Computed values

We ran r2SCAN+rVV10 on strontium aluminum hafnium oxide (SrAl2HfO6) (P4/mmm, No. 123) and found that its volume is 9.9 Å3/atom.

We ran GGA-PBE on GeZrSi2O8 (I-4) and found that its mass per unit volume is 4.917 g/cm³, its nearest-neighbor distance averaged over all atoms is 1.727 Å, its lattice constant a is 4.603 Å, its lattice parameter c is 11.10 Å and its average distance from the Ge site to its 8 nearest neighbors is 2.172 Å.

We ran PBE+D3(BJ) on zirconium rhenium sulfide (ZrReS4) (P-6m2, No. 187) and found that its E_form is -0.92 eV per atom.

When elpasolite InAgCs2Cl6 is calculated with GGA-PBEsol (remark: doubtful), the orientationally averaged electronic relative permittivity εr,∞ is 3.991 and the orientationally averaged refractive index in the long-wavelength limit is 1.998.

When a nanosheet of MoO2Br2 (+0.5% in-plane biaxial strain) is calculated with HSE06@PBE, the ionization potential (IP) is 7.74 eV.

When lanthanum cobalt vanadium sulfide (La2CoVS6) (P4/mmm, No. 123) is calculated with GGA-PBEsol (remark: doubtful), the net magnetization is 0.16 μB/atom.

When MgSiN2 (R3m, No. 160) is calculated with SCAN, the computed electronic band gap is 2.06 eV. Measurements on MgSiN2 (wurtzite-type superstructure, orthorhombic, Pna21) find a band gap of 5.6 eV (powder, X-ray absorption and emission spectroscopy).

When zirconium tantalum vanadium silicide (ZrTaVSi6) (P2, No. 3) (+1.5% strain applied along the [010] axis) is calculated with PET-MAD-S 1.6 (machine-learned potential), the volume is 14.5 Å3/atom.

When intermetallic Ta3Nb3Pb2 (R32, No. 155) is calculated with GGA-PBEsol, the mass per unit volume is 13.73 g/cm³, the nearest-neighbor distance averaged over all atoms is 2.729 Å, the lattice constant a is 7.499 Å, the lattice parameter c is 9.212 Å and the average distance from the Pb site to its 12 nearest neighbors is 2.967 Å.

When AlGa4AsPSb3 (Cm, No. 8) (+1.5% strain applied along the [001] axis) is calculated with PET-MAD-S 1.6+D3(BJ) (machine-learned potential), the volume is 25.6 Å3/atom.

We ran HSE06 hybrid DFT on a sheet of ScBiSb2S6 and found that its computed minimum direct energy gap is 2.207 eV.

When lithium indium telluride (LiInTe2) (P3m1, No. 156) (+1.5% equibiaxial strain in (0001)) is calculated with PET-MAD-S 1.6 (machine-learned potential) (remark: without LO-TO splitting), the ω_max(Γ) is 358 1/cm.

When cobalt palladium silicide (CoPdSi4) (R-3m, No. 166) is calculated with DFT-LDA (remark: doubtful: it includes the strain energy of another functional's geometry), the E_form is -0.45 eV per atom.

We ran DFT-LDA on intermetallic Mg2PdZn (P4/mmm, No. 123) (-1% strain applied along the [110] axis) and found that its volume is 15.6 Å3/atom.

We ran GGA-PBE on tungsten ruthenium oxide (WRuO4) (P-6m2, No. 187) and found that its DOS within ~0.2 eV of EF is 0.609 states/eV per atom, its spin polarisation near the Fermi level is 30.81 % and its largest local spin magnetic moment μ_spin is 0.595 μ_B.

When BaTiSi3O9 (P-6c2) (+1% biaxial strain in the (10-10) plane) is calculated with PET-OMat-S (machine-learned potential), the volume is 14.0 Å3/atom. In experiments on unstrained BaTiSi3O9 (P-6c2), the volume is 13.31 Å³/atom (diffraction).

We ran GGA-PBEsol on Cr3Si-type OsMo3 (biaxially strained by +2.4% in the (001) plane, cell otherwise fixed) and found that its DOS within ~0.2 eV of EF is 1.082 states/eV per atom, its strain energy per atom is 37.53 meV/atom and its mean in-plane stress (negative in compression) is 15.46 GPa.

We ran GGA-PBEsol on a sheet of PbS (on the lattice of SnS) (remark: doubtful) and found that its electron affinity χ is 2.60 eV.

We ran DFT-LDA on Sn3GeSi2N8 (Pm, No. 6) (remark: doubtful) and found that its directional harmonic mean hole mass ⟨1/mh*⟩⁻¹ is 1.548 m_0.

We ran GGA-PBEsol on SnSi3Ge4 (Pmm2, No. 25) and found that its E_form is 0.04 eV per atom.

We ran GW (G0W0 from PBE) on InScO3 (P3m1) and found that its computed minimum direct energy gap is 3.336 eV.

When intermetallic Mg2NiCd2Zn (F222, No. 22) is calculated with SCAN, the DOS within ~0.4 eV of EF is 0.295 states/eV per atom.

We ran rigid-ion Morse (force field) on GeSi3O8 (Pmmm, No. 47) and found that its volume is 8.6 Å3/atom.

When a nanosheet of BN is calculated with HSE06@PBE, the electron affinity χ is 0.98 eV.

When intermetallic TiNbCo6 (P4/mmm, No. 123) (+0.75% equibiaxial strain in (001)) is calculated with PET-OMat-S (machine-learned potential), the volume is 11.8 Å3/atom.

When SiGe (R-3m, No. 166) (-0.5% equibiaxial strain in (11-20)) is calculated with Tersoff (force field), the wavenumber of the lowest-lying optical phonon at the Brillouin zone centre (negative if imaginary) is 124.5 1/cm.

We ran GGA-PBE on indium manganese carbide (In2Mn5C3) (R-3m, No. 166) and found that its net magnetization is 0.00 μB/atom.

We ran GGA-PBEsol on Ge3Si (P-6m2, No. 187) and found that its E_form is 0.03 eV per atom.

When Ge3P4 (P31c) is calculated with r2SCAN meta-GGA, the E_form is 0.15 eV per atom.

We ran SevenNet-0 (machine-learned potential) on HfZr3O8 (P-4m2) and found that its E_form is -3.38 eV per atom.

When sodium indium chromium oxide (Na2InCrO4) (C2/m, No. 12) (-1.5% equibiaxial strain in (001)) is calculated with MACE-MPA-0 (machine-learned potential), the strain energy per atom is 3.686 meV/atom and the mean in-plane stress (negative in compression) is -3.388 GPa.

When indium scandium aluminum nitride (In3ScAl2N6) (P31m, No. 157) (-0.8% strain applied along the [11-20] axis) is calculated with GGA-PBE (remark: doubtful), the orientationally averaged electronic relative permittivity εr,∞ is 6.471 and the orientationally averaged refractive index in the long-wavelength limit is 2.544.